Simulation summary

Task: estimate the HSE06 result for As4CoMn in No. 10.
Answer: mean density of states in a window of roughly ±0.4 eV centred on EF 0.106 states/eV per atom, DOS spin polarization near EF -36.18 % and maximum local spin moment 1.077 μ_B

Task: estimate the PBEsol result for MgSe in R3m.
Answer: lowest optical phonon frequency at Γ (imaginary shown as negative) 47.47 cm⁻¹, κl,avg (300 K) 14.19 W m-1 K-1, lattice thermal conductivity perpendicular to the c axis at 300 K 14.41 W m-1 K-1, κL along the c axis at 300 K 13.74 W m-1 K-1 and mean phonon thermal conductivity κph at 300 K, excluding phonon-isotope scattering 15.13 W m-1 K-1

Q: What does PBEsol give for Cu2Ga3La in No. 191 (-1.6% (10-10) biaxial strain) (remark: without LO-TO splitting)?
A: The highest-frequency Γ mode without LO–TO splitting is 255 cm⁻¹.

Q: What does r²SCAN+D3(BJ)-ATM give for CuSe2Y in No. 12?
A: The conduction-band effective mass is 0.91 m₀.

Q: What does r2SCAN give for GaInO7Zn4 in No. 194?
A: The lowest optical phonon frequency at Γ (imaginary shown as negative) is 24.96 cm⁻¹, the mean electronic dielectric constant ε∞ is 4.152 and the directionally averaged long-wavelength refractive index is 2.038.

Q: What does DD-r²SCANH give for strontium aluminate (SrAl2O4) in No. 62?
A: The calculated bandgap energy is 7.8 eV.
When SrAl2O4 (P21) is measured, the band gap is 6.5 eV.

Q: What does r²SCAN+D3(BJ)-ATM give for CsKNb2O6 in No. 160?
A: The volume per atom is 14 Å^3/atom.

Q: What does r2SCAN give for AgGa2LaZn in No. 119?
A: The formation energy is -0.5 eV/atom.

Q: What does r²SCAN+rVV10 give for CoAsS4 in C2/m?
A: The volume per atom is 18 Å^3/atom.

Q: What does WC give for zirconium germanate (ZrGeO4) in No. 65?
A: The conduction-band effective mass is 0.38 m₀.

Task: estimate the r2SCAN result for Zr4CN3 in Amm2.
Answer: formation energy -1.2 eV/atom

Q: What does LDA give for Al5As3P2 in No. 5 (remark: doubtful: it includes the strain energy of another functional's geometry)?
A: The formation energy is -0.5 eV/atom.

Task: estimate the r2SCAN result for AuOSeY in No. 67.
Answer: lowest optical phonon frequency at Γ (imaginary shown as negative) 36.19 cm⁻¹

Q: What does LDA give for LiO2Rb in No. 194?
A: The formation energy is -1.5 eV/atom.

Task: estimate the r2SCAN result for ILaN2Th in No. 11 (2 GPa) (remark: without LO-TO splitting).
Answer: highest-frequency Γ mode without LO–TO splitting 608 cm⁻¹

Task: estimate the HSE06 result for HgPb2S5Sn2 in No. 8 (+0.75% (010) biaxial strain).
Answer: volume per atom 26 Å^3/atom